Volume: theory against experiment

### AgBi2F12 (P-1)
| source | value | notes |
|---|---|---|
| measured | 15.20 Å³/atom | diffraction |
| PBE | 17.98 Å³/atom | calculated |
| r2SCAN+rVV10 | 14.24 Å³/atom | calculated |
| r2SCAN+D4 | 14.63 Å³/atom | calculated |

### Ag8TiS6 (Pna21)
| source | value | notes |
|---|---|---|
| measured | 19.98 Å³/atom | diffraction |
| r2SCAN+rVV10 | 19.65 Å³/atom | calculated |
| r²SCAN | 20.16 Å³/atom | calculated |

### C6H5IO (P21/c)
| source | value | notes |
|---|---|---|
| measured | 11.74 Å³/atom | 300 K, diffraction |
| r2SCAN+rVV10 | 11.21 Å³/atom | calculated |

### CdCrO4 (Cmcm)
| source | value | notes |
|---|---|---|
| measured | 14.29 Å³/atom | diffraction |
| HSE06+D3 | 14.03 Å³/atom | calculated |
| r2SCAN+rVV10 | 13.99 Å³/atom | calculated |
| r2SCAN+U | 14.33 Å³/atom | calculated |
| PBE | 15.1 Å³/atom | calculated |
| r²SCAN | 14.33 Å³/atom | calculated |

### CuC10O2N2H8S2 (P-1)
| source | value | notes |
|---|---|---|
| measured | 10.94 Å³/atom | 150 K, diffraction |
| r2SCAN+rVV10 | 10.57 Å³/atom | calculated |

### Na3AlF6 (P21/c)
| source | value | notes |
|---|---|---|
| measured | 11.79 Å³/atom | 295 K, diffraction |
| measured | 11.75 Å³/atom | diffraction |
| measured | 11.74 Å³/atom | diffraction |
| HSE06 | 11.83 Å³/atom | calculated |
| PBE | 12.31 Å³/atom | calculated |
| vdW-DF2 | 12.17 Å³/atom | calculated |
| PBE0 | 11.82 Å³/atom | calculated |
| PBEsol | 11.79 Å³/atom | calculated |

### MnBi (P63/mmc)
| source | value | notes |
|---|---|---|
| measured | 24.50 Å³/atom | diffraction |
| LDA | 20.55 Å³/atom | calculated |
| PBEsol | 21.75 Å³/atom | calculated |
| PET-OMat-S (machine-learned potential) | 23.16 Å³/atom | calculated |
| PBE | 23.01 Å³/atom | calculated |
| WC | 22.46 Å³/atom | calculated |

### SmTiO3Cl (C2/m)
| source | value | notes |
|---|---|---|
| measured | 15.44 Å³/atom | diffraction |
| r²SCAN | 15.53 Å³/atom | calculated |
| r2SCAN+rVV10 | 15.34 Å³/atom | calculated |
| HSE06 | 15.53 Å³/atom | calculated |
| PBE | 15.91 Å³/atom | calculated |